Q: What does MACE-MPA-0 (machine-learned potential) give for NbMo in Cmmm (-2% biaxial strain in the (001) plane)?
A: The softest optical mode frequency at q = 0 (negative if unstable) is 169.5 cm-1.

Task: estimate the PBE result for YSc2InN4 in I-4m2 (+2% biaxial strain in the (001) plane, other dimensions held).
Answer: mean nearest-neighbor separation 2.277 angstrom, d_min(Y–first shell) 2.389 angstrom and longest Y–X distance (X = first-shell neighbor) 2.416 angstrom

Q: What does PBE give for Sr2ZrTiO6 in P4/mmm?
A: The elastic modulus C33 is 307.6 GPa and the elastic modulus C44 is 87.81 GPa.

Q: What does PBE give for NaTl in I4₁/amd, tetragonal?
A: The volume is 27.9 A^3/atom.
In experiments on NaTl (Fd-3m), the volume is 25.97 Å³/atom (diffraction).

Task: estimate the BLYP result for Ca₂LaNbO₆ in P4/mmm, tetragonal.
Answer: volume 16.7 A^3/atom

Task: estimate the RPBE result for NaCuSe in P4/nmm (-1.2% uniaxial strain along [110]).
Answer: energy relative to the unstrained structure 0.327 meV per atom and uniaxial stress (tension positive) -0.476 GPa

Task: estimate the PET-OMat-S (machine-learned potential) result for Na₄HgAs₂ in R3̄m, rhombohedral.
Answer: formation energy -0.41 eV atom⁻¹

Task: estimate the MACE-MPA-0 (machine-learned potential) result for MgHgZn₂O₄ in P3m1, trigonal.
Answer: arithmetic mean of the Voigt and Reuss shear moduli 16.85 GPa, Hill-averaged Young's modulus 47.93 GPa, elastic modulus C11 140.9 GPa, elastic modulus C12 81.36 GPa, elastic modulus C13 77.56 GPa and elastic modulus C33 176.5 GPa